Simulation summary

Crystal & Space group & System & Method & Remark & Result & expt. \\
\hline
Co$_{3}$Cu$_{3}$In$_{2}$Bi$_{2}$ & Pmm2 & - & PBEsol & - & mass density 10.05 g/cm3; average nearest-neighbour interatomic distance 2.479 Å; lattice parameter a 4.339 Å; b lattice parameter 5.109 Å; cell parameter along the c axis 7.565 Å; Cu-site bond length averaged over the 11 nearest neighbours 2.780 Å & - \\
AuCu3-type YPd$_{3}$ & - & - & PET-OMat-S (machine-learned potential) & - & cell volume per atom 18 A^3/atom & volume 16.89 Å³/atom (diffraction) \\
W$_{2}$MoO$_{9}$ & Cmmm & under biaxial strain of +2% in the (010) plane, other dimensions fixed & PBE & doubtful: the gap is so narrow that the bands may be inverted & directionally averaged hole effective mass (harmonic mean) 2.008 m_0 & - \\
InCo$_{2}$Sb & P$\bar{6}$m2 & - & revPBE & - & near-Fermi-level density of states (DOS, window half-width ≈ 0.2 eV) 0.773 states/eV per atom; average electron speed at the Fermi level 4.201 10⁵ m/s; near-E$_{F}$ spin polarization -31.41 %; max. atomic spin moment m$_{s}$ 0.902 μ_B & - \\
In$_{2}$SeS & P$\bar{3}$m1 & - & MACE-MPA-0 (machine-learned potential) & doubtful: it includes the strain energy of another functional's geometry & enthalpy of formation -0.5 eV/atom & - \\
nickel(II) selenide & - & two-dimensional crystal, under an in-plane biaxial strain of +2% & PBE & - & work function φ 4.6 eV & - \\
Li$_{3}$Ag$_{3}$H$_{5}$Br & P3m1 & - & LDA & - & enthalpy of formation -0.3 eV/atom & - \\
Ge$_{3}$Si$_{3}$N$_{8}$ & P$\bar{6}$ & - & PET-OMAD-S+D3(BJ) (machine-learned potential) & - & cell volume per atom 11 A^3/atom & - \\